First-principles data

We ran DFT (r2SCAN) on V4WRu3 (space group Pmmm) and found that its average interband ε₂ between 800 and 2500 nm is 50.
When ScNbCo2Sb2 (space group Pmn2_1, no. 31) is calculated with DFT (r2SCAN), the average atomic basin volume of scandium from Bader analysis is 11.0 Å^3, the average atomic basin volume of niobium from Bader analysis is 15.1 Å^3, the average atomic basin volume of cobalt from Bader analysis is 15.4 Å^3 and the average atomic basin volume of antimony from Bader analysis is 25.0 Å^3.
When KTl3U2S6 (space group C2/m) is calculated with r2SCAN+rVV10 shifted to the HSE06 gap, the refractive index in the long-wavelength limit is 2.46, the high-frequency dielectric constant is 6.05, the real part of the complex refractive index at 589 nm is 2.66, the Δn(λ → ∞) is 0.117, the birefringence (λ = 589 nm) is 0.137 and the energy at which direct absorption first reaches 1 per micrometre is 1.97 eV.
We ran DFT (r2SCAN) on In7Sn2 (space group P-31m, no. 162) and found that its In 5s projected DOS at the Fermi level (states/eV per In atom) is 0.15, its In 5p projected DOS at the Fermi level (states/eV per In atom) is 0.32, its Sn 5s projected DOS at the Fermi level (states/eV per Sn atom) is 0.081 and its Sn 5p projected DOS at the Fermi level (states/eV per Sn atom) is 0.46.
We ran DFT (r2SCAN) on Ba8Hf3Sb4O24 (space group I4/mmm, no. 139) and found that its average atomic basin volume of barium from Bader analysis is 21.9 Å^3, its average atomic basin volume of hafnium from Bader analysis is 9.9 Å^3, its average atomic basin volume of antimony from Bader analysis is 8.9 Å^3 and its average atomic basin volume of oxygen from Bader analysis is 13.6 Å^3.
When InGeTe3 (space group P-31m) is calculated with r2SCAN+rVV10, the bulk/shear modulus ratio is 1.74, the P-wave velocity V_P is 2.82 km s⁻¹, the transverse sound velocity is 1.61 km s⁻¹, the Debye-averaged speed of sound is 1.79 km s⁻¹, the Debye temperature is 168 K and the glass limit of κ_lat is 0.33 W/m·K. In experiments on InGeTe3 (R-3), the longitudinal speed of sound is 2.573 km/s (polycrystal), the transverse speed of sound is 1.709 km/s (polycrystal) and the mean speed of sound is 1.615 km/s (polycrystal, Debye average of longitudinal and transverse speeds).
We ran r2SCAN+rVV10 on Cs2RuBr2F4 (space group Fmmm, no. 69) and found that its conduction-band density-of-states effective mass is 12 m_0, its effective density of states in the conduction band at room temperature is 1.1e+21 per cm³, its energy distance to the next-lowest conduction band with the same spin orientation is 0.28 eV, its hole effective mass is 4.2 m_0, its effective hole mass for density of states calculations is 4.6 m_0 and its effective density of states in the valence band at room temperature is 2.5e+20 per cm³.
When K5PdAuO2 (space group P4/mmm, no. 123) is calculated with hybrid DFT (HSE06), the calculated minimum direct band gap is 1.09 eV, the bandgap calculated with spin–orbit coupling (SOC) is 0.91 eV and the calculated spin-orbit-corrected direct band-gap energy is 1.00 eV.
We ran r2SCAN+rVV10 on C12H18BaN8O10 (space group C2, no. 5) and found that its electron m* (∥ b) is 2.7 m_0.
We ran DFT (r2SCAN) on BaIr2GaP (space group I4mm, no. 107) and found that its volume-specific absorption cross-section σ_abs/V of a small sphere in H₂O (400–700 nm) is 17 μm²/μm³ and its volume-specific absorption cross-section σ_abs/V of a small sphere in H₂O (700–1350 nm) is 5.4 μm²/μm³.
When SrBi4Fe4TiO15 (space group Cm) is calculated with r2SCAN+U, the magnetization M is 0.00 μB/atom.
We ran DFT (r2SCAN) on TiCrAl (space group Amm2, no. 38) and found that its Ti 3d projected DOS at the Fermi level (states/eV per Ti atom) is 0.94, its Cr 3d projected DOS at the Fermi level (states/eV per Cr atom) is 0.53 and its Al 3p projected DOS at the Fermi level (states/eV per Al atom) is 0.21.
When NpZr2F11 (space group Ibam, no. 72) is calculated with r2SCAN+U, the V/N is 15.6 Å³/atom.
When Sr4Pt3Au (space group Pmm2) is calculated with DFT (r2SCAN), the average Sr Bader charge is 1.36 e, the average Pt Bader charge is -1.44 e and the average Au Bader charge is -1.14 e.
We ran DFT (r2SCAN) on Co2PdPt3 (space group P-3m1) and found that its maximum sphere-projected spin moment is 2.22 μB.
We ran DFT (r2SCAN) on Ni2Pt6Al (space group C2/m, no. 12) and found that its closest Pt–Al contact distance is 2.53 Å and its closest Ni–Pt contact distance is 2.62 Å.